Computed values

Compound, Symmetry, Case, Functional, Remark, Result, experiment
Ru₃RhAl₄, P4/mmm, "P4/mmm ordering, 33% unlike pairs", DFT-r2SCAN, -, relative energy E_rel (reference: Im3̄m ordering) -2.408 meV per atom, -
HfZr3O8, Cmmm, -, GLLB-SC, -, direction-averaged hole mass mh (harmonic mean) 3.491 mₑ, -
Al₂AsSb, R3m, +2% biaxial strain parallel to (112̄0), r2SCAN+rVV10, -, "energy difference ΔE with respect to the unstrained lattice 8.609 meV per atom; average in-plane normal stress (+ tensile, − compressive) 2.647 GPa", -
Mg₂PbPBr₃, P4/mmm, -, LAK, -, mean density of states in a window of roughly ±0.2 eV centred on EF 0.073 states/eV per atom, -
Fe₂PtNi₉, P4/mmm, +3% biaxial strain parallel to (001), vdW-DF-C09, -, theoretical band gap Eg 0.00 eV, -
CdHgTe₂, Pmc2₁, uniaxially strained by +3.6% along [100], DFT-r2SCAN, -, cell volume per atom 35.8 Å³/atom, -
FeCoF₄, Cmmm, -, SevenNet-0 (machine-learned potential), -, modulus of rigidity (Hill average) 23.34 GPa; Hill-averaged Young's modulus 64.77 GPa; Poisson's ratio (Voigt–Reuss–Hill average) 0.388; polycrystalline longitudinal sound velocity 5.495 km s⁻¹; polycrystalline transverse sound velocity 2.354 km s⁻¹; ΘD (elastic) 340.9 K, -
BaCdPF, P4/nmm, +1.5% biaxial strain parallel to (001), DFT (LDA), doubtful, static dielectric constant ε0 18.4, -
In2TeSe, -, sheet, DFT-r2SCAN, doubtful, ionization potential (IP) 5.67 eV, -
yttrium niobate (YNbO₄), P2₁/c, lattice fixed to that of InNbO₄, vdW-DF, -, theoretical Eg^dir 2.664 eV, "unstrained YNbO4 (monoclinic fergusonite, C2/c): band gap 4.56 eV (powder, 300 K, diffuse reflectance)"
SnPbI₄, P2/m, -, PBE0, -, theoretical Eg^dir 3.274 eV, -
Ca2Mn2N, P4/mmm, -, PET-OMat-S (machine-learned potential), -, bulk modulus K 43 GPa, -
lanthanum yttrium oxide (LaYO₃), P3m1, uniaxially strained by -2.25% along [11̄00], DFT-PBE, "doubtful: the k-points may have missed a band edge, or a crossing of bands", me* 1.02 mₑ, -
NiPdRh₄S₈, F4̄3m, at p = 6 GPa, DFT-PBE, -, mean density of states in a window of roughly ±0.4 eV centred on EF 0.577 states/eV per atom, -
tetragonal PTO, P4mm, -, DFT-HSE06, -, theoretical band gap Eg 2.89 eV, -
Cr₂VAs₂I₂, C2/m, uniaxially strained by +2.4% along [001], DFT-PBEsol, -, theoretical band gap Eg 0.00 eV, -
TiTaCr₂N₄, P2/m, at p = 2.5 GPa, DFT-PBE, -, a-axis lattice constant 5.268 angstrom; b lattice parameter 3.044 angstrom; c-axis lattice parameter 5.011 angstrom; mass density 8.573 g/cc; ⟨dNN⟩ 2.093 angstrom; average of the 6 shortest interatomic distances from the Cr site 2.084 angstrom, -
RuRhCo₂, P4/mmm, -, PW91, doubtful: it includes the strain energy of another functional's geometry, ΔEf 0.17 eV/atom, -
Li2FeAlO4, Pc, -, PBE+U, -, ΔEf -2.51 eV/atom, -
Bi₂ScSbSe₂Te₄, -, two-dimensional crystal, GLLB-SC, doubtful, me* 0.31 mₑ, -
NbMo₂N₃, P3̄m1, -, DFT-r2SCAN, -, a-axis lattice constant 2.877 angstrom; c-axis lattice parameter 17.18 angstrom; mass density 8.810 g/cc; ⟨dNN⟩ 2.187 angstrom, -
In₂SeS, R3m, -, PBE+D3, -, ΔEf -0.58 eV/atom, -
ZrSi₄C₂Ge₃, R3m, -, rev-vdW-DF2, -, cell volume per atom 16.4 Å³/atom, -
InAs, P63/mmc, -, DFT-r2SCAN, -, cell volume per atom 23.3 Å³/atom, InAs (F-43m): volume 27.79 Å³/atom (diffraction)